Calculations on LuHf$_{3}$C$_{4}$ in Cmmm, no. 65 with r2SCAN meta-GGA yield a volume of 12.9 Å³ per atom.

With r2SCAN meta-GGA, we obtain for Mg$_{4}$P$_{6}$N$_{12}$Te in P6$_{3}$mc, no. 186 a net magnetic moment of 0.00 μB per atom.

Calculations on Mn$_{2}$GeO$_{4}$ in Pbam, no. 55 with Boltzmann equation in the hybrid HSE06 yield a share of the lattice thermal conductivity that is tunnelling between modes at 300 K by the Boltzmann equation in HSE06 of 7.00 % and a mean width of the phonons, as a share of their frequency, at 300 K by the Boltzmann equation in HSE06 of 2.50 %.

Calculations on GdFeO3 in Pnma with r²SCAN+U (remark: without LO-TO splitting) yield a highest zone-center phonon frequency of 649 cm⁻¹. In experiments on GdFeO3 (Pnma), the highest zone-centre phonon is 640.5 cm⁻¹ (powder, 80 K, Raman).

Calculations on Li$_{2}$CeP$_{2}$ in P$\bar{3}$m1, no. 164 with r²SCAN+rVV10 yield a net magnetic moment of 0.00 μB per atom.

Calculations on Pd$_{2}$BeSi in P2$_{1}$, no. 4 (spin-orbit: if heavy) with r2SCAN meta-GGA yield a logarithmic mean energy of the phonons that couple in r2SCAN, with any correction for spin-orbit coupling of 22.6 meV and a product of λ and the phonons' mean square energy in r2SCAN, with any correction for spin-orbit coupling of 236 meV².

Calculations on GaVO4 in C2/m with r²SCAN+U yield a static dielectric constant of 35.9.

Calculations on Hf$_{2}$WC$_{3}$ in R$\bar{3}$m, no. 166 with r2SCAN meta-GGA yield a bulk modulus of 289 GPa.

Calculations on Zr$_{8}$Tc in P$\bar{1}$, no. 2 (treated as non-magnetic) with r2SCAN meta-GGA yield a density of 6.90 g/cm³, a cohesive energy of 5.84 eV/atom and a states at Fermi level of 1.102 per eV per atom.

Calculations on Mg$_{2}$Sb$_{2}$Te$_{5}$ in P$\bar{3}$m1, no. 164 with r2SCAN meta-GGA yield a formation energy of -0.51 eV per atom.

With anisotropic Eliashberg theory in r²SCAN, we obtain for YPd$_{3}$S$_{4}$ in Pm$\bar{3}$n, no. 223 (spin-orbit: if heavy) a superconducting temperature by anisotropic Eliashberg theory in r2SCAN, with any correction for spin-orbit coupling of 2.2 K.

With r²SCAN, for the best-conducting or the mean polarisation, we obtain for NaCu3S8 in R-3 an energy of the lowest plasmon for the best-conducting or the mean polarisation of 1.92 eV.

Calculations on HgZn$_{2}$S$_{3}$ in Fdd2, no. 43 with AMSET without the carriers' screening of phonons (r²SCAN's bands fitted to HSE06's, with spin-orbit coupling) yield a mobility of electrons at 600 K by AMSET of 68 cm²/(V s), a peak power factor with electrons at 600 K by AMSET of 3.1 μW/(cm K²), a Seebeck coefficient with 10¹⁹ electrons per cm³ at 600 K by AMSET of -179 μV/K, a peak figure of merit with electrons at 600 K for an assumed lattice of 0.16, a mobility of electrons at 600 K by AMSET along the second-best axis of 65 cm²/(V s) and a rate at which polar phonons scatter electrons in the pure crystal at 600 K of 128.3 per ps.

With Boltzmann equation in r²SCAN, we obtain for Gd$_{3}$BiO$_{3}$ in C2/m, no. 12 a share of the lattice thermal conductivity that is tunnelling between modes at 300 K by the Boltzmann equation in r2SCAN of 8.07 % and a mean width of the phonons, as a share of their frequency, at 300 K by the Boltzmann equation in r2SCAN of 3.19 %.

Calculations on CuBe$_{6}$ in R$\bar{3}$, no. 148 with r2SCAN meta-GGA yield a volume of 8.4 Å³ per atom.

With r²SCAN+rVV10, we obtain for KGaAl$_{2}$SnP$_{4}$(21$\bar{3}$0) in P6$_{3}$mc, no. 186 a surface energy of 1.00 J/m².